Simulation summary

- Sc₆AlGaSi₄ in No. 12, (001) biaxial strain, ε = +1.6%: r2SCAN+SOC volume 19.2 Å³ per atom
- Cd₃Zn₃O₂Te₄ in No. 8: PBEsol volume 25.0 Å³ per atom
- Au₃AgCu₂ in No. 123: PET-OMAD-S (machine-learned potential) volume 15.0 Å³ per atom
- NbMn₄Al in No. 216: HSE06 volume 17.2 Å³ per atom
- monoclinic NO₂, pressure: 2 GPa: HSE06+D3 volume 11.6 Å³ per atom [measured: NO2 (P21/c) at ambient pressure: volume = 13.54 Å³/atom (228 K, diffraction)]
- CsKCd₂As₂ in No. 12: r2SCAN volume 32.5 Å³ per atom
- NiCu₂Al in No. 123: LAK volume 12.2 Å³ per atom
- Y₂O₂Se in No. 164: r2SCAN volume 17.3 Å³ per atom
- Sr₂AlO₃H in No. 107, (110) biaxial strain, ε = +1.5%: PBEsol volume 13.0 Å³ per atom
- VH in No. 66: PET-OMAD-S (machine-learned potential) volume 7.7 Å³ per atom
- CaAuAs in No. 187, uniaxially strained by +1.5% along [1-100]: optPBE-vdW volume 23.6 Å³ per atom
- ScPtPdIn in No. 216, (111) biaxial strain, ε = -2.4%: PBEsol volume 16.6 Å³ per atom
- Al₂WMo in No. 225: EAM (force field) volume 16.3 Å³ per atom
- Mg₂SnZn₂Te₅ in No. 44: r2SCAN+SOC volume 33.7 Å³ per atom
- CaZrGa in No. 129: HSE06 volume 26.2 Å³ per atom
- Zn₂HgSe₂Te in No. 8: Stillinger-Weber (force field) volume 26.0 Å³ per atom